DFT results

[PET-OMat-S (machine-learned potential)] KNa2SbS4 (I-42m, #121): volume = 26.1 Å³/atom
[PET-OMat-S (machine-learned potential)] Bi2LaFeO6 (bismuth lanthanum iron oxide) (R3, #146): volume = 15.4 Å³/atom
[DFT-PBEsol] scheelite-type KTcO4 (I41/a): volume = 16.8 Å³/atom; vs observed: volume 16.99 Å³/atom (diffraction)
[PBE+D3(BJ)] CdGeBr6 (R3, #146): volume = 29.6 Å³/atom
[DFT-PBE] Si2CN4 (Aea2, #41): volume = 13.5 Å³/atom
[SevenNet-0+D3(BJ) (machine-learned potential)] RbAlO2 (Fd-3m): volume = 16.4 Å³/atom; vs observed: volume 15.47 Å³/atom (diffraction)
[PBE+D3(BJ)] W3MoS6Se2 (Cm): volume = 17.9 Å³/atom
[DFT-PBE] B2 FeCo (Pm-3m): volume = 11.5 Å³/atom; vs observed: volume 11.66 Å³/atom (diffraction)
[PET-OMat-S (machine-learned potential)] InMo7 (Im-3m): volume = 16.3 Å³/atom
[DFT-PBEsol] InAl3O6 (indium aluminum oxide) (Cm, #8): volume = 10.6 Å³/atom
[DFT-PBE] 1T-nickel ditelluride (P-3m1, #164): volume = 24.0 Å³/atom; vs observed: volume 22.94 Å³/atom (diffraction)
[DFT-PBEsol] NdAu2Si2 (neodymium gold silicide) (I4/mmm, #139) (remark: not the ground state): volume = 18.5 Å³/atom; vs observed: volume 18.63 Å³/atom (diffraction)
[MEAM (force field)] PtNi2 (P21/m): volume = 12.5 Å³/atom
[DFT-PBEsol] KPtS6I (P312, #149): volume = 27.0 Å³/atom
[DFT-r2SCAN] Mg2ZnCd3O6 (Cm): volume = 13.9 Å³/atom
[PET-OMAD-S+D3(BJ) (machine-learned potential)] Mg2PCl (P-6m2, #187): volume = 21.6 Å³/atom
[MACE-MPA-0+D3(BJ) (machine-learned potential)] Ge2N2O (Imm2): volume = 13.7 Å³/atom; vs observed: Ge2N2O (Cmc21): volume 13.68 Å³/atom (diffraction)
[SevenNet-l3i5 (machine-learned potential)] Mg3ZnSeS3 (Pm-3m): volume = 18.4 Å³/atom
[SevenNet-l3i5 (machine-learned potential)] Al3InN4 (aluminum indium nitride) (P-43m, #215): volume = 11.8 Å³/atom
[PBE+D3(BJ)] BiSb3Se4Te2 (Pm, #6): volume = 28.5 Å³/atom
[PET-OMAD-S+D3(BJ) (machine-learned potential)] alpha-cristobalite germanium oxide: volume = 13.9 Å³/atom; vs observed: GeO2 (P42/mnm): volume 9.23 Å³/atom (diffraction)
[r2SCAN+rVV10] 1T-hafnium disulphide: volume = 22.4 Å³/atom
[DFT-PBE] KO3Br (R3m, #160): volume = 18.6 Å³/atom; vs observed: volume 16.95 Å³/atom (diffraction)
[SevenNet-l3i5+D3(BJ) (machine-learned potential)] Al5GaN6 (aluminum gallium nitride) (P31m, #157): volume = 10.6 Å³/atom